Calculated properties

stibnite antimony trisulfide (Pnma), +1.5% uniaxial strain parallel to [001]; sX-LDA; calculated E_g^dir 1.636 eV; vs experimental value: unstrained Sb2S3 (Pnma): smallest direct gap = 1.72 eV (single crystal, optical absorption)
cubic Zn4N (Pm-3m); SevenNet-0 (machine-learned potential); incompressibility 63 GPa
Pb2Cd2SnSe5 (P-1), at 2 GPa; HSE06 hybrid DFT; calculated E_g^dir 1.364 eV
orthorhombic K2CdSiTe4 (Fmm2); r²SCAN+rVV10; effective mass of electrons 0.51 mₑ
cubic Hf3Sn (Pm-3m); vdW-DF-cx; calculated bandgap energy 0.0 eV
CdZn2S3 (P3m1); MACE-MPA-0 (machine-learned potential); modulus of rigidity (Hill average) 22.94 GPa; Young's modulus (Voigt–Reuss–Hill average) 61.18 GPa; C11 97.83 GPa; C12 41.97 GPa; C13 38.07 GPa; C33 120.8 GPa
Li2SnTe3 (Imm2); PET-OMAD-S+D3(BJ) (machine-learned potential); lowest zone-center optical phonon frequency (negative if imaginary) 20.86 cm-1
tetragonal Ba7As3N2 (I4/mmm); r2SCAN meta-GGA; calculated bandgap energy 0.0 eV
hexagonal Ti3Fe (P63/mmc); DFT (PBEsol); volume per atom 15 Å^3/atom
VW2 (P21/m); rMS-RPBEl (remark: doubtful); n at 589 nm 3.530
tetragonal ScMn2Al4 (I4/mmm); r2SCAN meta-GGA; volume per atom 16 Å^3/atom
Ba2SrY3Ag3In3 (Imm2); HSE06 hybrid DFT; volume per atom 30 Å^3/atom
FeCo7 (Fmmm); PET-OMat-S (machine-learned potential); formation energy 0.0 eV per atom
CoNi2In (I-4m2); AM05 (remark: doubtful: it includes the strain energy of another functional's geometry); formation energy 0.1 eV per atom
tetragonal In5SbAs4 (I4/mmm), under 0.5 GPa pressure; DFT (PBEsol); volume per atom 23 Å^3/atom
hexagonal lead sulfide (P63mc), +1% isotropic strain within the (0001) plane; GLLB-SC; effective mass of electrons 0.26 mₑ; vs experimental value: unstrained PbS (halite, Fm-3m): electron mass = 0.16 m_e
monoclinic Y4Co2InGa3 (Cm); DFT (PBEsol); volume per atom 20 Å^3/atom
BaHSI (P63mc); SevenNet-0 (machine-learned potential); modulus of rigidity (Hill average) 3.01 GPa; Young's modulus (Voigt–Reuss–Hill average) 8.44 GPa; C11 20.76 GPa; C12 13.41 GPa; C13 10.39 GPa; C33 18.37 GPa
monoclinic Ta2SnO6 (C2/c), -3% isotropic strain within the (010) plane; DFT (PBEsol) (remark: doubtful); effective mass of electrons 1.40 mₑ
trigonal V3S4Se2 (P3m1); rVV10; volume per atom 19 Å^3/atom
rhombohedral Ti2V3Mo (R-3m); HSEsol; lowest zone-center optical phonon frequency (negative if imaginary) 161.8 cm-1
tetragonal AuGaTeSe (P4mm); PBEsol+D3 (remark: doubtful: it includes the strain energy of another functional's geometry); formation energy -0.2 eV per atom
BeSiN2 (Pca21); r2SCAN meta-GGA; unit-cell parameter a 4.983 Å; lattice parameter b 5.884 Å; unit-cell parameter c 4.678 Å; density 3.153 g/cm3; average nearest-neighbor distance ⟨d_NN⟩ 1.704 Å; min. NN distance for Be 1.708 Å; vs experimental value: BeSiN2 (wurtzite, P63mc): density = 3.24 g/cm³ (X-ray density)
tetragonal Ta3As4 (I4/mmm); r2SCAN meta-GGA; density 11.75 g/cm3; average nearest-neighbor distance ⟨d_NN⟩ 2.673 Å; unit-cell parameter a 3.394 Å; unit-cell parameter c 20.67 Å; average nearest-neighbor distance at the 14-coordinate As site 3.016 Å
Nb2Au (C2/m); DFT (PBEsol); calculated bandgap energy 0.0 eV
hexagonal zirconium dialuminide (P6222); HSE06 hybrid DFT; density of states within about 0.2 eV of the Fermi energy 0.700 states/eV per atom
HoSH (P-6m2); PBEsol+SOC; density of states within about 0.2 eV of the Fermi energy 1.244 states/eV per atom; largest local spin magnetic moment μ_spin 3.689 μB; largest absolute orbital contribution to an atom's magnetic moment 4.042 μB
URhSb (F-43m); r2SCAN meta-GGA; formation energy -0.7 eV per atom
monoclinic BaEu2Cu6Al3 (C2/m), +3.6% isotropic strain within the (010) plane; PBEsol+SOC; magnetic moment per atom 1.2 μ_B/atom
tetragonal YbMn2Ge2 (I4/mmm), +1.6% isotropic strain within the (001) plane; LDA+SOC (remark: not the ground state; 4f moments left out); density of states within about 0.2 eV of the Fermi energy 0.809 states/eV per atom; largest local spin magnetic moment μ_spin 2.382 μB; largest absolute orbital contribution to an atom's magnetic moment 0.022 μB; vs experimental value: YbMn2Ge2 (I4/mmm): ordered moment = 3.03 μB (for Mn, at 10 K, by neutron diffraction, on a powder)
trigonal NaLiZnO2 (P3m1); TASK; m_h* (harmonic average over directions) 1.409 mₑ
hexagonal Rb2AgCuTe2 (P-6m2), constrained to the K2AgCuTe2 lattice; PBEsol+D3(BJ)+SOC; calculated E_g^dir 0.311 eV